Computed values

HSE12s run on rhombohedral AsLaSbY (11-20) (space group R3m), d_slab = 6.5 Å finished: ionization potential (IP) = 3.78 eV
AM05 run on tetragonal indium aluminum antimonide In2Al3Sb5 (100) (space group I-4m2), d_slab = 4.5 Å finished: ionization potential (IP) = 4.78 eV
DFT-HSE06 run on magnesium manganese iodide Mg2MnI6, neutral manganese vacancy (VMn) in a sheet, 36-atom host supercell finished: ionization potential (IP) = 6.81 eV
DFT-r2SCAN run on orthorhombic sodium carbide NaC (010) (space group Immm), d_slab = 10.8 Å finished: ionization potential (IP) = 5.38 eV
DFT-r2SCAN run on trigonal Ba2CdO2S2Zn (11-20) (space group P3m1), d_slab = 8.2 Å finished: ionization potential (IP) = 4.56 eV
DFT-r2SCAN run on monoclinic barium copper bismuth telluride BaCuBiTe3 (010) (space group P21/m), d_slab = 8.8 Å finished: ionization potential (IP) = 4.54 eV
DFT-r2SCAN run on FrCrSe2, (11-20) film, about 8 Å thick (on the ordered crystal's own axes) finished: ionization potential (IP) = 3.17 eV
DFT-PBEsol run on barium palladium sulfide BaPdS2, (110) film, ~11 Å thick finished: ionization potential (IP) = 3.37 eV
r2SCAN+D3(BJ) run on monoclinic HfSe4Te (space group P2/m), sheet, 4-layer finished: ionization potential (IP) = 5.72 eV
DFT-HSE06 run on tetragonal lithium lutetium sulfide LiLuS2 (101) (space group I41/amd), d_slab = 9.5 Å finished: ionization potential (IP) = 6.52 eV
r2SCAN+rVV10 run on 2H-S2W (space group P63/mmc), sheet, 3-layer finished: ionization potential (IP) = 5.37 eV [measured: S2W (R3m): ionisation energy = 5.74 eV (film, 1 layer)]
DFT-r2SCAN run on TaMoReSe6, Br substituting for Se (next to 1 Mo and 2 Re) in a sheet, 1 in 18 (remark: doubtful) finished: ionization potential (IP) = 4.54 eV
DFT-HSE06 run on trigonal Al3AsGaN3 (11-20) (space group P3m1), d_slab = 8.2 Å finished: ionization potential (IP) = 4.51 eV
mBEEF run on monoclinic potassium tin bromide K2SnBr4 (001) (space group C2/m), d_slab = 15.7 Å finished: ionization potential (IP) = 5.69 eV
r2SCAN+D3(BJ) run on monoclinic Al3As2In2P3 (010) (space group Cm), d_slab = 8.1 Å finished: ionization potential (IP) = 5.63 eV
DFT-r2SCAN run on monoclinic BaBr2H4O2 (001) (space group C2/c), d_slab = 3.8 Å finished: ionization potential (IP) = 6.51 eV